Simulation summary

Formula	Symmetry	System	Method	Remark	Result	experiment
Y₃Sb₂Te	Immm, No. 71	-	r2SCAN+rVV10	-	shear modulus 41 GPa; modulus of elasticity 102 GPa	-
Gd₂Co₂AlC	Immm, No. 71	-	r2SCAN	-	shear modulus 38 GPa; modulus of elasticity 103 GPa	-
Zn₅Te₄Se	P3m1, No. 156	-	G0W0 with spin-orbit coupling	-	computed band gap 1.50 eV	-
TaV₂C₂(011̄5) slab	R3̄m, No. 166	-	r2SCAN	-	work function φ 4.12 eV	-
NaSn₃Te₄(010) slab	Cmmm, No. 65	-	r2SCAN+rVV10	-	work function φ 4.61 eV	-
vanadium monoxide(101) slab	Pmmn, No. 59	-	r2SCAN+U+rVV10	-	ionization potential 2.18 eV	-
Cd2BeO3	Cmc21	-	the study of doping limits (r2SCAN, against HSE06's band edges)	-	n-type Fermi-level pinning position below the conduction band edge -1.25 eV; E_pin(p-type) − E_VBM 0.68 eV	-
1T-titanium diselenide	-	-	r2SCAN+D4	-	sliding energy barrier 2.51 meV/Å^2; sliding energy barrier (higher value if there are two interlayer gaps) 2.51 meV/Å^2	-
Sc₆Fe₂In	Immm, No. 71	-	r2SCAN	-	average volume per atom 21.0 Å³/atom	-
Ba₂W₂N₅	P2₁/c, No. 14	-	HSE06+D3	-	calculated density 6.75 g/cm³; E_hull (compound itself excluded from the hull) 86 meV per atom	-
Ca₇Mg₄PdO₁₂	Cm, No. 8	no spin	PBE0	-	average volume per atom 12.1 Å³/atom	-
tungsten trioxide	P2₁/c, No. 14	-	r2SCAN+U (on a learned potential's structures, which DFT didn't relax again where its forces were small, with any size correction from that potential's own relaxations)	here with no correction for the supercell's size	E_m(V_O) along the lowest-barrier path 0.64 eV	-
Ti₃GeN₂(101̄0) slab	P6₃/mmc, No. 194	-	PBEsol	-	E_surf 1.71 J m-2	-
Ca4GeN4	P21/c	start: r²SCAN	GW (G0W0 from r2SCAN)	-	computed band gap 2.69 eV	-
ZnAl₃₅As₃₆	P3̄m1, No. 164	no spin	r2SCAN	-	calculated density 4.73 g/cm³; cohesive energy 3.50 eV/atom; N(E_F) 0.181 per eV per atom	-
Cu₂CdGeTe₄	I4̄, No. 82	face: (0 0 1)	r2SCAN+rVV10	-	Wulff-averaged surface energy 0.50 J m-2; fractional area of the dominant set of symmetry-equivalent faces on the Wulff polyhedron 24 %; degree of flatness of the equilibrium particle shape 1; elongation of the Wulff polyhedron 1.09; particle sphericity from the Wulff construction 0.96; 5 nm particle formation energy -0.075 eV/atom	-
Ba(BrO3)2	C2/c	(001) surface	r2SCAN	about 0.9 eV less on a face of like energy	electron affinity χ from a semilocal functional 2.78 eV; ionization potential (semilocal DFT) 7.83 eV	-
MnSn₃	P1̄, No. 2	-	r2SCAN	the magnetic order is undecided	maximum on-site magnetic moment 3.76 μB; saturation magnetisation μ_0M_s 0.00 T; spin polarization ratio at the Fermi energy (absolute value) 0.00 %; magnetic energy difference ΔE = E_other − E_FM (lowest-energy other order) -2 meV per magnetic atom	-
Nb₃Tc(110) slab	P4/mmm, No. 123	-	r2SCAN	-	E_surf 2.64 J m-2	-
CeMgN₂	R3̄m, No. 166	-	r2SCAN	-	compression modulus 140 GPa	-
BaZn₂O₃	Immm, No. 71	-	evGW0 from r2SCAN	-	E_g^dir (evGW₀) 4.44 eV	-
CaSc2O4	Fd-3m	-	HSE06	-	computed minimum vertical gap between the valence and conduction bands 5.81 eV; calculated density 3.46 g/cm³; E_hull (compound itself excluded from the hull) -5 meV per atom	CaSc2O4 (Pnma): density 3.89 g/cm³
Mg(ClO₃)₂·2H₂O	P2₁/c, No. 14	-	r2SCAN+rVV10	-	calculated density 2.35 g/cm³; E_hull (compound itself excluded from the hull) 56 meV per atom; cohesive energy 3.32 eV/atom	-
CuGeSiP3	Cm	(010) surface	r2SCAN	-	E_surf 0.87 J m-2	-
Ga₄TiO₈	C2/m, No. 12	-	HSE06	-	computed minimum vertical gap between the valence and conduction bands 4.27 eV; computed band gap with SOC 4.26 eV	-
Zr4CoAg	P4/mcc	(110) surface, no spin	r2SCAN	-	work function φ 3.28 eV	-
ScSb	Pm-3m	no spin	r2SCAN	-	average volume per atom 23.7 Å³/atom	ScSb (Fm-3m): volume 25.14 Å³/atom (diffraction)
ErBiO₃	Ibca, No. 73	-	HSE06	4f levels left out	computed band gap 3.25 eV	-
Li₄Ti₂V₃O₁₀	P1̄, No. 2	-	r2SCAN+U	-	heat of formation -2.69 eV/atom	-
NbGaGe	Cmcm, No. 63	-	r2SCAN+rVV10	-	shear modulus 99 GPa; modulus of elasticity 242 GPa	-
Ti₆Co₇Ga₁₆	I4/mmm, No. 139	-	r2SCAN	-	magnetic moment 0.09 μB/atom	-
Nb6FeRh	Pm-3	-	r2SCAN	-	calculated density 8.82 g/cm³; E_hull (compound itself excluded from the hull) 21 meV per atom; cohesive energy 6.24 eV/atom; N(E_F) 0.88 per eV per atom	-